First-principles data

crystal & space group & case & functional & calculated smallest direct gap [eV] & measured \\
\hline
Li3Lu2ScSe6 & P-31m, trigonal & - & HSE06 & 3.168 & - \\
ScIn3GaN5 & R3m & -2.25% biaxial strain in the (0001) plane & PBEsol & 0.469 & - \\
half-Heusler TaIrGe & - & +2.4% biaxial strain in the (110) plane & HSE06 & 2.092 & - \\
InGaY4N6 & Cm, monoclinic & - & HSE06 & 2.064 & - \\
BiSbIn2O6 & Pmn21, orthorhombic & +2% uniaxial strain along [001] & SCAN+rVV10 & 2.359 & - \\
B4P2AsSb & Amm2, orthorhombic & at 10 GPa & HSE06 & 1.355 & - \\
MgZn2SSe2 & P3m1, trigonal & on the lattice of MgCd2SSe2 & r2SCAN & 1.784 & - \\
Ba2LaNbO6 & R-3, rhombohedral & -0.8% biaxial strain in the (0001) plane & r²SCAN+rVV10 & 3.731 & - \\
Ag2CdSnTe4 & I-42m, tetragonal & - & HSE12 & 0.898 & - \\
kesterite Cu2CdSnS4 & - & - & HISS & 1.433 & Cu2CdSnS4 (tetragonal, I-42m): band gap = 1.38 eV \\
ordered Cd0.25Zn0.75Se & Amm2, orthorhombic & - & HSE06 & 2.141 & Cd0.25Zn0.75Se (alloy, F-43m): band gap = 2.46 eV (film, 15 K, photoluminescence) \\
BaMoO4 & Cmcm, orthorhombic & - & DD-PBE0 & 6.858 & BaMoO4 (scheelite, I41/a): optical gap = 4.5 eV (powder, ball-milled 5 h at 500 rpm, crystallite size 24 nm, UV-Vis absorption) \\